DFT results

Within PET-OMAD-S+D3(BJ) (machine-learned potential), sulvanite-type Cu3TaS4 in P-43m is found to have an E<sub>form</sub> of -0.61 eV/atom.
SnGe<sub>2</sub>W<sub>3</sub>O<sub>15</sub> in Cm was studied in DFT-PBEsol, where its average volume per atom equals 11.8 Å^3/atom.
Within PET-OMat-S+D3(BJ) (machine-learned potential), In<sub>3</sub>Ga<sub>3</sub>Se<sub>4</sub>Te<sub>2</sub> in Cm is found to have a polycrystalline shear modulus in the Voigt-Reuss-Hill approximation of 15.10 GPa, an aggregate Young's modulus Y (VRH) of 38.09 GPa and a Poisson's ratio (Voigt–Reuss–Hill average) of 0.261.
Within DFT-PBEsol, Si<sub>4</sub>Ge<sub>3</sub>C in P-43m is found to have an average volume per atom of 18.4 Å^3/atom.
a Si<sub>5</sub>CGe<sub>4</sub>(100) slab in Imm2 (d<sub>slab</sub> = 7.5 Å) was studied in DFT-PBEsol, where its calculated E<sub>gap</sub> equals 0.00 eV.
Within DFT-r2SCAN, a (111) film of NiAs<sub>2</sub> (approximately 10 Å thick, with Bi on the outermost As sites) is found to have a DOS near E<sub>F</sub> (about ±0.2 eV) of 0.625 states/eV per atom.
a SnGeS<sub>2</sub>(010) slab in Cm (d<sub>slab</sub> = 7.7 Å) was studied in DFT-r2SCAN, where its IP equals 4.75 eV.
a zinc-blende SiGe(110) slab (slab thickness 9.8 Å, H-passivated) was studied in HSEsol, where its calculated minimum direct energy gap equals 1.651 eV.
Within DFT-PBE, a HfTiGe<sub>2</sub>Si<sub>2</sub>(110) slab in F222 (d<sub>slab</sub> = 6.5 Å) is found to have an E<sub>vac</sub> − E<sub>F</sub> of 4.59 eV.
Within PBEsol+D3, the point defect Sb<sub>Si</sub> in alpha-cristobalite SiO<sub>2</sub> (1/8 substitution) is found to have a total magnetization of the cell of 1 Bohr magnetons and a largest local spin magnetic moment μ<sub>spin</sub> of 0.193 Bohr magnetons.
Zn substituting for Cu (site 3 of 3) in AuCuSn2 in P3m1 (1 in 9) was studied in DFT-PBEsol, where its ΔE<sub>sub</sub> equals 0.11 eV.
Within DFT-PBE, a gamma-TiCu(100) slab in P4/nmm (d<sub>slab</sub> = 6.2 Å) is found to have a mean distance to the closest neighbouring atom of 2.568 angstrom, a geometric slab thickness excluding atomic radii of 4.645 angstrom and a shortest nearest-neighbor distance of 2.548 angstrom.
Within SCAN, CuZnCdScS4 in I-4 (remark: doubtful: it includes the strain energy of another functional's geometry) is found to have a CuZn<sub>2</sub>ScS<sub>4</sub>–CuCd<sub>2</sub>ScS<sub>4</sub> mixing energy (I-42m endmembers as reference) of 0.318 meV per atom.
A sheet of SiP was studied in DFT-HSE06, where its conduction band minimum below the vacuum level equals 3.63 eV.
The point defect V<sub>In</sub><sup>0</sup> (site 1 of 2) in In<sub>2</sub>GaAlN<sub>4</sub> in P3m1 (32-atom supercell) was studied in PBE0, where its calculated largest energy gap near the Fermi level equals 1.775 eV, its calculated electronic gap between occupied and empty levels equals 1.775 eV, its total magnetization of the cell equals 3 Bohr magnetons and its largest local spin magnetic moment μ<sub>spin</sub> equals 0.668 Bohr magnetons.
Sr substituting for Na in NaScO2 in R-3m (under +4.5% of biaxial strain in the (0001) plane, 1 in 7) was studied in DFT-r2SCAN, where its calculated largest energy gap near the Fermi level equals 4.517 eV and its calculated electronic gap between occupied and empty levels equals 0.000 eV.
Within DFT-PBE, an Au<sub>3</sub>Cd<sub>2</sub>(001) slab in C2/m (d<sub>slab</sub> = 14.2 Å) (remark: doubtful: it includes the strain energy of another functional's geometry) is found to have a specific surface energy of 0.63 J/m^2.
Within DFT-PBEsol, the point defect Zn<sub>Li</sub> in LiAg<sub>3</sub> in P6<sub>3</sub>/mmc (biaxial ε<sub>∥</sub> = +3% on (0001), 16.7% Zn) is found to have a unit-cell edge length a of 5.802 angstrom, a c of 4.543 angstrom, a doped-site bond distance d<sub>avg</sub>, averaged over the 12 nearest neighbours of 2.849 angstrom and a volume change per atom of 0.086 %.
Within DFT-PBE, the (110) surface of NaC in I41/acd (4.8 Å film) is found to have a mean distance to the closest neighbouring atom of 1.883 angstrom, a geometric slab thickness excluding atomic radii of 3.264 angstrom and a shortest nearest-neighbor distance of 1.262 angstrom.
Within TPSS, Bi substituting for Sn in δ-AuSn in P63/mmc (1 in 16) (remark: doubtful) is found to have a DOS near E<sub>F</sub> (about ±0.4 eV) of 0.344 states/eV per atom.
The point defect Sr<sub>Sc</sub> in Sc<sub>2</sub>InAlN<sub>4</sub> in C2/m (1/8 substitution) was studied in DFT (LDA) (remark: doubtful: it includes the strain energy of another functional's geometry), where its ΔE<sub>sub</sub> equals 4.82 eV.
Within LAK, an In<sub>4</sub>GaP<sub>3</sub>As<sub>2</sub>(11-20) slab in R3m (d<sub>slab</sub> = 6.2 Å) is found to have a conduction band minimum below the vacuum level of 4.51 eV.
CoRuCu<sub>2</sub>Al<sub>8</sub> in I4/mmm was studied in LDA (VWN) (remark: doubtful: it includes the strain energy of another functional's geometry), where its RuCuAl<sub>4</sub>–CoCuAl<sub>4</sub> mixing energy (P4/mmm endmembers as reference) equals 5.384 meV per atom.
The (11-20) surface of MgGeN2 in P3m1 (12.8 Å film) was studied in vdW-DF-C09 (remark: doubtful: it includes the strain energy of another functional's geometry), where its specific surface energy equals 1.38 J/m^2.
Within DFT-r2SCAN, a (100) film of TaAsP (around 12 Å in thickness, indices relative to the ordered structure's axes, outermost As exchanged for Bi) (remark: doubtful: the average over energy may be far from the value at the Fermi level itself, and can even change the other way) is found to have a DOS near E<sub>F</sub> (about ±0.2 eV) of 0.286 states/eV per atom.
spinel Si<sub>3</sub>N<sub>4</sub> was studied in r2SCAN+D3(BJ)-ATM, where its maximum zone-centre phonon frequency ω<sub>max</sub> of the modelled cell equals 989.5 cm-1.
Within DFT-PBEsol, the point defect V<sub>N</sub><sup>0</sup> (site 3 of 5) in Ga<sub>3</sub>Al<sub>2</sub>N<sub>5</sub> in Cm (30-atom supercell) is found to have a mean outward displacement of first-shell atoms from the defect site of -0.058 angstrom and a maximum host-atom displacement of 0.075 angstrom.
Within PBE+D3(BJ), Bi<sub>3</sub>Se<sub>4</sub> in R-3m is found to have an average volume per atom of 28.3 Å^3/atom. When Bi3Se4 (R-3m) is measured, the volume is 29.67 Å³/atom (diffraction).
Within DFT (LDA), an YAlO<sub>3</sub>(11-20) slab in R-3c (d<sub>slab</sub> = 7.9 Å) is found to have a conduction band minimum below the vacuum level of 2.75 eV.
The point defect I<sub>S</sub> in MoVS<sub>2</sub>Se<sub>2</sub> in P-6m2 (1/8 substitution) was studied in PET-OMat-S (machine-learned potential) (remark: doubtful: it includes the strain energy of another functional's geometry), where its ΔE<sub>sub</sub> equals 0.35 eV.
Within r2SCAN+D3(BJ), the point defect Al<sub>Cd</sub> in CaAl2Si2-type BaCd<sub>2</sub>As<sub>2</sub> in P-3m1 (with 25% aluminum) is found to have a calculated electronic gap between occupied and empty levels of 0.000 eV.
a HfThSi<sub>2</sub>O<sub>8</sub>(100) slab in I-4m2 (d<sub>slab</sub> = 3.4 Å) was studied in DFT-PBEsol, where its calculated minimum direct energy gap equals 3.778 eV.